Computed values

Compound; Space group; Case; Method; Remark; Result; experiment
CdP2 (cadmium diphosphide); Pna21, No. 33; -; r2SCAN; without LO-TO splitting; highest zone-center phonon 464 cm-1; CdP2 (P43212): highest zone-centre phonon 465.7 cm⁻¹ (single crystal, infrared reflectance)
WVS3Se; P3m1, No. 156; -; PBE+D3(BJ); -; calculated band gap 0.00 eV; -
Cd4Mg2S3Se3; P-3m1, No. 164; -; MACE-MPA-0 (machine-learned potential); -; bulk modulus 63 GPa; -
Ca3Co13B2; P6/mmm, No. 191; -; PBE; -; largest spin moment on one atom 1.740 μB; -
NbMoS4; P-3m1, No. 164; -0.8% (0001) biaxial strain; GFN1-xTB (tight binding); doubtful: it relaxed to a cell whose proportions differ from the given one's by over 8%; volume 16.7 Å³/atom; -
Mn3Co6Ga2Si; I4/mmm; -; MACE-MPA-0 (machine-learned potential); -; "elastic constant C44 148.6 GPa; Poisson's ratio (Hill average) 0.274; longitudinal speed of sound in a polycrystal 6.119 km/s; transverse speed of sound in a polycrystal 3.414 km/s; elastic Debye temperature 500.5 K"; -
hexagonal zinc selenide; -; -; rSCAN; -; calculated smallest direct gap 2.169 eV; band gap 2.8 eV (wurtzite)
BaS2 (barium disulfide); C2/c, No. 15; +2.25% shear deformation between [100] and [010]; HSE06; -; calculated smallest direct gap 2.579 eV; -
NaCl-type strontium sulfide; -; uniaxially strained by +2% along [001]; GW (G₀W₀@PBEsol); -; calculated smallest direct gap 4.480 eV; unstrained SrS (NaCl structure, Fm-3m): smallest direct gap 4.83 eV (2 K, at X)
SnC2O6; C2, No. 5; -; PBEsol; -; calculated smallest direct gap 3.235 eV; -
CsVF4; Pmmn, No. 59; -; r2SCAN; -; magnetic moment 0.00 μB/atom; -
cotunnite (PbCl2); Pnma; -; PET-OMat-S (machine-learned potential); -; volume 28.2 Å³/atom; volume 25.91 Å³/atom (diffraction)
IrCoNi2Si8; Cm, No. 8; -; SevenNet-0 (machine-learned potential); without LO-TO splitting; highest zone-center phonon 362 cm-1; -
MnP2GeTe6; -; sheet; LDA; -; "density of states within about 0.2 eV of the Fermi level 0.680 states/eV per atom; largest spin moment on one atom 0.000 μB"; -
MoPb2; P6222, No. 180; -; LDA; -; volume 21.4 Å³/atom; -
Pb2ZrHfO6; P4/mmm, No. 123; -; PBE; doubtful; electron effective mass 0.28 m_e; -
ZrSi (zirconium monosilicide); Cmmm, No. 65; -; MACE-MPA-0 (machine-learned potential); -; volume 18.2 Å³/atom; ZrSi (Cmcm): volume 17.49 Å³/atom (diffraction)
PdAu4Cu3Sn4; C2/m; -1.2% uniaxial strain along [001]; r2SCAN+SOC; -; density of states within about 0.4 eV of the Fermi level 0.318 states/eV per atom; -
Sr2ZrSnO6; I4/m, No. 87; -; PBE0@PBE; -; calculated smallest direct gap 6.782 eV; -
rock-salt erbium arsenide; -; -; r2SCAN+D3(BJ); doubtful: it includes the strain energy of another functional's geometry; formation energy -1.42 eV/atom; formation enthalpy -75.6 kcal/mol (NaCl structure)
HfTaN2; P-6m2; +1% uniaxial strain along [0001]; PBEsol; without LO-TO splitting; highest zone-center phonon 650 cm-1; -
BaSb2; P6/mmm, No. 191; -; PBEsol; -; formation energy -0.67 eV/atom; -
InAlAsSb; P3m1, No. 156; +1.5% (10-10) biaxial strain; r2SCAN+D4; -; "energy relative to the unstrained cell 4.608 meV/atom; mean in-plane stress, positive in tension 1.694 GPa"; -
HfTi5C3N3; Pm, No. 6; -; PBE; -; formation energy -1.33 eV/atom; -
LiBSe2; P3m1, No. 156; in the LiBS2 lattice; LDA; -; "density of states within about 0.2 eV of the Fermi level 0.179 states/eV per atom; mean Fermi velocity 3.182 10⁵ m/s"; -
RhCo; R-3m; -; PBEsol; -; volume 12.3 Å³/atom; -
Na2InSn; F-43m, No. 216; -; SevenNet-l3i5 (machine-learned potential); -; "elastic constant C11 19.07 GPa; elastic constant C12 22.06 GPa; elastic constant C44 -13.15 GPa"; -
zinc-blende indium nitride; -; uniaxially strained by +2% along [111]; GFN1-xTB (tight binding); -; volume 17.6 Å³/atom; unstrained InN (P63mc): volume 15.39 Å³/atom (diffraction)
Cd4SiS6; Cc; +3% shear strain between [010] and [001]; PBEsol; -; "hole mass (harmonic mean over directions) 1.405 m_e; energy relative to the unstrained cell 1.213 meV/atom; shear stress 0.570 GPa"; -
HfWN2; Cm, No. 8; -; PBEsol; -; "density of states within about 0.4 eV of the Fermi level 0.354 states/eV per atom; energy relative to the C2/m order 3.291 meV/atom"; -
HfZr2CN2; C2/m, No. 12; +0.5% (001) biaxial strain; PBEsol; -; "density of states within about 0.4 eV of the Fermi level 0.274 states/eV per atom; energy relative to the unstrained cell 0.917 meV/atom; mean in-plane stress, positive in tension 2.575 GPa"; -
InBPSb; Pmm2; -; PBE; -; density of states within about 0.2 eV of the Fermi level 0.471 states/eV per atom; -